compound	space group	case	experiment	theory	remark	result
cubic Zn2C (zinc carbide)	Fm-3m, no. 225	-	-	PBEsol+D3	-	computed band gap 0.31 eV
TaOF2	P4/mmm	-	-	PBEsol	doubtful: two programs disagree under PBEsol	reflectance at 589 nm 79.34 %; extinction coefficient at 589 nm 1.083
tetragonal Ba2Pt2InSnGe4	P4mm, no. 99	2 + 2 superlattice	-	HSE06	-	formation energy -0.67 eV/atom
orthorhombic Ta2Mo2CoIrRh2	Pmmm, no. 47	1 + 1 superlattice	-	HSE06	-	computed band gap 0.00 eV
tetragonal MgAt2	I-42d, no. 122	-	-	HSE06	-	volume 48.2 Å³/atom
orthorhombic intermetallic GdScCu4	Pmna, no. 53	2 + 2 superlattice	-	PBEsol	-	volume 16.2 Å³/atom
tetragonal NdPt2Ge2 (neodymium platinum germanide)	I4/mmm, no. 139	-	-	LDA	-	magnetic moment 0.70 μB/atom
tetragonal Ba2MoWO8 (barium molybdenum tungsten oxide)	I-4, no. 82	1 + 1 superlattice	-	BLYP+U	doubtful	electron effective mass 1.84 m_e
In4TeS	Amm2	-	-	HSE06	-	volume 28.6 Å³/atom
tetragonal AuInGeSe4	I-4, no. 82	-	-	SevenNet-l3i5 (machine-learned potential)	-	formation energy -0.28 eV/atom
tetragonal Ba2ZrNbO6 (barium zirconium niobium oxide)	P4/mmm, no. 123	1 + 1 superlattice	-	PBEsol	-	formation energy -3.16 eV/atom
tetragonal BGe2As	I-42d, no. 122	-	-	PET-MAD-S 1.6 (machine-learned potential)	-	elastic constant C44 74.57 GPa; highest zone-centre vibration of the computed cell 639.2 cm⁻¹; Poisson's ratio (Hill average) 0.230; Vickers hardness (empirical estimate) 8.903 GPa; longitudinal speed of sound in a polycrystal 5.588 km/s; transverse speed of sound in a polycrystal 3.311 km/s
LaZr2Si	Cmcm	-	-	r2SCAN	-	lattice constant a 4.306 Å; lattice constant b 21.42 Å; lattice constant c 4.312 Å; density 5.837 g/cm³; mean distance to the nearest neighbour 3.002 Å; mean distance from Zr to its 10 nearest neighbours 3.090 Å
1T-NbS2	P-3m1, no. 164	-	NbS2 (P63/mmc): band gap = 0 eV (a metal, no gap)	HSE06+D3(BJ)	-	computed band gap 0.00 eV
SrCaRh2O2	P-4m2	1 + 1 superlattice	-	PBEsol	-	volume 16.5 Å³/atom
orthorhombic RuC2 (ruthenium carbide)	Pmmn, no. 59	-	-	PBEsol	-	volume 9.2 Å³/atom